DFT results

PET-OMAD-S+D3(BJ) (machine-learned potential) run on InPS₄ [I4̄] finished: V/N = 22.1 Å³/atom; vs experiment: volume = 23.87 Å³/atom (diffraction)
PBE+D3(BJ) run on ZrW₃Se₈ [Pmm2] finished: V/N = 20.7 Å³/atom
PET-OMat-S (machine-learned potential) run on Ni₅PtFe₂ [P4/mmm], under uniaxial strain of -0.5% in the [001] direction finished: V/N = 11.7 Å³/atom
PET-OMat-S (machine-learned potential) run on PdCo [P6̄m2] finished: V/N = 13.4 Å³/atom
GFN1-xTB (tight binding) run on SnSi₇ [Amm2], ε_biax = -1% in the (001) plane finished: V/N = 22.7 Å³/atom
MEAM (force field) run on Fe₂Mn [C2/m], under uniaxial strain of +2.4% in the [001] direction finished: V/N = 12.1 Å³/atom
LDA run on rutile tin dioxide [P4₂/mnm] finished: V/N = 11.9 Å³/atom; vs experiment: volume = 11.91 Å³/atom (diffraction)
PBEsol run on PbGe₂Te₃ [Immm] finished: V/N = 28.3 Å³/atom
PBEsol run on rock-salt LiBr [Fm-3m], at 5 GPa finished: V/N = 17.4 Å³/atom; vs experiment: LiBr (Fm-3m) at ambient pressure: volume = 20.81 Å³/atom (diffraction)
r2SCAN run on Sn₄InPdAu₂ [P2/m], ε_biax = -0.75% in the (001) plane finished: V/N = 23.6 Å³/atom
PBEsol run on orthorhombic silver sulfate, ε_biax = -1% in the (100) plane finished: V/N = 13.4 Å³/atom; vs experiment: unstrained Ag2SO4 (Fddd): volume = 13.40 Å³/atom (diffraction)
MACE-MPA-0 (machine-learned potential) run on stannite-type CZTS finished: V/N = 20.4 Å³/atom; vs experiment: Cu2ZnSnS4 (I-4): volume = 20.02 Å³/atom (293 K, diffraction)
MACE-MPA-0 (machine-learned potential) run on Zr₂Hf₃CN₄ [R3m], ε_biax = -1% in the (101̄0) plane finished: V/N = 11.9 Å³/atom
LDA run on ZnAg [R3̄m] finished: V/N = 14.7 Å³/atom; vs experiment: ZnAg (Pm-3m): volume = 15.72 Å³/atom (diffraction)
CHGNet 0.3.0 (machine-learned potential) run on Ga₃In₂Sc₃ [P6̄m2], under uniaxial strain of +1% in the [0001] direction finished: V/N = 21.2 Å³/atom
r2SCAN run on Ga [I-43d] finished: V/N = 17.9 Å³/atom; vs experiment: Ga (Cmcm): volume = 18.63 Å³/atom (220 K, diffraction)